Comparing methods with experiment: volume

ZnH3CPO4 (R-3)
- calculated, r2SCAN+rVV10: 9.31 Å³/atom
- calculated, r²SCAN: 9.59 Å³/atom
- expt.: 9.55 Å³/atom (296 K, diffraction)

filled skutterudite ThFe4P12
- calculated, r²SCAN: 13.86 Å³/atom
- calculated, PBE: 13.99 Å³/atom
- calculated, PBEsol: 13.55 Å³/atom
- expt.: 13.96 Å³/atom (diffraction)

(C6H8N2)(C6Br2F4) (P-1)
- calculated, r2SCAN+rVV10: 11.52 Å³/atom
- expt.: 12.06 Å³/atom (106 K, diffraction)

YZn12 (I4/mmm)
- calculated, r²SCAN: 15.08 Å³/atom
- calculated, r2SCAN+rVV10: 14.87 Å³/atom
- calculated, PBE: 15.73 Å³/atom
- expt.: 15.73 Å³/atom (diffraction)

C6H18AsO6P3S6 (P-1)
- calculated, r2SCAN+rVV10: 12.39 Å³/atom
- expt.: 13.52 Å³/atom (296 K, diffraction)

stillwellite-type SrBPO5
- calculated, HSE06: 11.66 Å³/atom
- calculated, r²SCAN: 11.6 Å³/atom
- calculated, r2SCAN+rVV10: 11.45 Å³/atom
- expt.: 11.54 Å³/atom (diffraction)

Ca4SiN4 (P21/c)
- calculated, r²SCAN: 14.85 Å³/atom
- expt.: 15.05 Å³/atom (293 K, diffraction)

C6HCl6N (Pbcm)
- calculated, r2SCAN+rVV10: 17.3 Å³/atom
- expt.: 18.48 Å³/atom (293 K, diffraction)

C5H10Cl4N3O2P3 (P-1)
- calculated, r2SCAN+rVV10: 12.83 Å³/atom
- expt.: 13.27 Å³/atom (120 K, diffraction)

black phosphorus (P) (Cmce)
- calculated, r²SCAN: 20.7 Å³/atom
- calculated, PBE: 21.34 Å³/atom
- expt.: 19.03 Å³/atom (293 K, diffraction)

monazite-type CeAsO4
- calculated, r2SCAN+U: 13.64 Å³/atom
- expt.: 13.64 Å³/atom (293 K, diffraction)

C2H5LiO2 (Pbca)
- calculated, r2SCAN+rVV10: 7.8 Å³/atom
- expt.: 8.10 Å³/atom (295 K, diffraction)

BaSi2O5 (C2/c)
- calculated, r²SCAN: 15.26 Å³/atom
- calculated, r2SCAN0: 15.1 Å³/atom
- expt.: 15.19 Å³/atom (diffraction)

letovicite (N3H13S2O8)
- calculated, r2SCAN+rVV10: 8.23 Å³/atom
- expt.: 8.65 Å³/atom (293 K, diffraction)

Aurivillius-phase BaBi2Ta2O9 (I4/mmm)
- calculated, PBEsol: 13.58 Å³/atom
- calculated, HSE06: 13.68 Å³/atom
- calculated, SCAN: 13.62 Å³/atom
- calculated, r2SCAN+rVV10: 13.53 Å³/atom
- calculated, r²SCAN: 13.71 Å³/atom
- expt.: 14.09 Å³/atom (diffraction)

Li3Tl (Fm-3m)
- calculated, PBEsol: 17.78 Å³/atom
- calculated, PET-OMat-S (machine-learned potential): 18.58 Å³/atom
- calculated, PBE: 18.6 Å³/atom
- calculated, TM: 17.54 Å³/atom
- calculated, HSE06: 18.42 Å³/atom
- expt.: 18.55 Å³/atom (diffraction)